Calculated properties

At the HSE12s level, IrPt3Si2 in P-4m2 shows a computed bandgap of 0.00 eV.
At the DFT-PBEsol level, ordered MoGe0.2Si0.8 in P4/mmm shows a computed bandgap of 0.00 eV.
At the BEEF-vdW level, CuSn5 in Cmmm shows a computed bandgap of 0.00 eV.
At the DFT-PBEsol level, HfPd2 in Fddd shows a computed bandgap of 0.00 eV.
At the DFT-HSE06 level, AgAlSe2 in P-4m2 (biaxially strained by -1.5% in the (001) plane) shows a computed bandgap of 1.90 eV. When unstrained AgAlSe2 (I-42d) is measured, the band gap is 2.7 eV (powder, diffuse reflectance).
At the DFT-HSE06 level, Fe3Cu in P63/mmc shows a computed bandgap of 0.00 eV.
At the DFT-PBEsol level, delafossite AgGaO2 in R-3m shows a computed bandgap of 0.65 eV. When it is measured, the band gap is 2.38 eV (α, delafossite).
According to DFT-HSE06, KNaTa2O6 in Fm-3m (-4.5% biaxial strain in the (001) plane) has a computed bandgap of 3.76 eV.
According to r2SCAN0, chalcopyrite AgInSe2 has a computed bandgap of 1.89 eV. In experiments on AgInSe2 (I-42d), the band gap is 1.23 eV (approximate).
At the DFT-HSE06 level, GeLi2Te3 in Imm2 shows a computed bandgap of 0.61 eV.
According to DD-r2SCANH+SOC, Al5AsSb4 in R3m (+2% uniaxial strain along [1-100]) has a computed bandgap of 0.99 eV.
According to evGW0@r2SCAN, Ge3Si in P3m1 (-1% biaxial strain in the (0001) plane) has a computed bandgap of 0.79 eV.